First-principles data

formula, symmetry, case, method, remark, result, observed
Hf2NiSi2, C2/m, -, r2SCAN, -, bulk modulus B_0 175 GPa, -
ScLuO3, R-3c, -, SevenNet-l3i5+D3(BJ) (machine-learned potential), without LO-TO splitting, highest optical phonon frequency at Γ 632 cm⁻¹, -
Ca₂GdIr, Cmcm, -, SevenNet-0 (machine-learned potential), -, formation energy from the elements -0.4 eV/atom, -
Ga8P4As3Sb, P3m1, +1% uniaxial strain along [11-20], GFN1-xTB (tight binding), -, "energy relative to the unstrained structure 0.558 meV atom⁻¹; uniaxial stress (+ tensile, − compressive) 0.805 GPa", -
Hf5In3, Cmmm, -, PBEsol, -, "N(E) within ~0.2 eV of E_F 0.702 states/eV per atom; Hill shear modulus 52.60 GPa; modulus of elasticity (Hill average) 135.7 GPa; VRH Poisson's ratio 0.290; longitudinal wave velocity of the polycrystalline aggregate 3.815 km/s; speed of sound (shear waves, polycrystal) 2.075 km/s", -
Au₄V, C2/m, +1.2% shear deformation between [010] and [100], PBEsol, doubtful: the result may have an error that comes from the set-up or the analysis, largest local spin magnetic moment μ_spin 2.017 Bohr magnetons, "unstrained Au4V (I4/m): ordered moment = 1 μB (for V, pulsed-field magnetization)"
Al₃NiPtZnZr₃, P6̄, -, r2SCAN, -, cell volume per atom 17 Å³/atom, -
Bi₃SbTe₆, R3̄m, under an applied pressure of 4 GPa, GFN1-xTB (tight binding), -, cell volume per atom 28 Å³/atom, -
CoCrF₆Rb, P312, -, r2SCAN, -, magnetization M 0.7 μ_B/atom, -
HfNiO₆Sr₂, P4/mmm, -, PET-OMat-S (machine-learned potential), -, cell volume per atom 13 Å³/atom, -
Ba2MnB2O6, R-3m, -, PBEsol, not the ground state, cell volume per atom 13 Å³/atom, -
CaCdZnSe3, Imm2, -, PBEsol, -, electron effective mass m* 0.15 m0, -